Calculated properties

We ran PET-MAD-S 1.6 (machine-learned potential) on ordered Si0.5Sn0.25Ge0.25O2 (space group Cmm2) and found that its V/N is 9.2 A^3/atom. When ordered Mg0.5Zn0.5O (space group Cm) (P3m1 order) is calculated with SevenNet-0 (machine-learned potential), the V/N is 12.3 A^3/atom. We ran MACE-MPA-0 (machine-learned potential) on Mn2CoSn (space group F-43m) and found that its V/N is 13.8 A^3/atom. We ran PW91 on Ga2ScB3N6 (space group P3m1) and found that its V/N is 9.3 A^3/atom. We ran PBE+D3 on ordered Mg0.6Zn0.4O (space group I4/mmm) and found that its V/N is 9.6 A^3/atom. Experimentally, unstrained Mg2Pb (Fm-3m) has a volume of 26.38 Å³/atom (293 K, diffraction). We ran DFT (PBEsol) on antifluorite Mg2Pb (-2% uniaxial strain along [110]) and found that its V/N is 26.3 A^3/atom. Experimentally, unstrained AgF (Fm-3m) has a volume of 14.89 Å³/atom (diffraction). We ran SCAN on AgF (space group Pm-3m) (-2% biaxial strain in the (001) plane) and found that its V/N is 12.9 A^3/atom. Measurements on LaGa2 (P6/mmm) find a volume of 23.72 Å³/atom (293 K, diffraction). We ran DFT (PBEsol) on LaGa2 (space group P6/mmm) (remark: doubtful) and found that its V/N is 23.3 A^3/atom. We ran DFT (PBE) on Ti2Nb2MoC5 (space group R-3m) and found that its V/N is 10.7 A^3/atom. We ran DFT (PBE) on HfMoN2 (space group P-3m1) (-2% biaxial strain in the (10-10) plane) and found that its V/N is 10.7 A^3/atom. Experimentally, GaN5O14 (C2) has a volume of 12.78 Å³/atom (173 K, diffraction). When GaN5O14 (space group I-4) is calculated with r2SCAN+D3(BJ), the V/N is 12.1 A^3/atom. When Ag2In2SnSb (space group P-4m2) is calculated with DFT (PBEsol), the V/N is 24.4 A^3/atom. When Mg2PBr (space group R3m) is calculated with PBEsol+D3(BJ), the V/N is 25.7 A^3/atom. We ran DFT (PBEsol) on Pd6Ge2Si (space group P-6) and found that its V/N is 14.5 A^3/atom. We ran SevenNet-l3i5 (machine-learned potential) on Pb2Sb2Te5 (space group Cm) and found that its V/N is 36.3 A^3/atom. We ran DFT (PBEsol) on Ca2TiNbO6 (space group P4/mmm) and found that its V/N is 12.0 A^3/atom.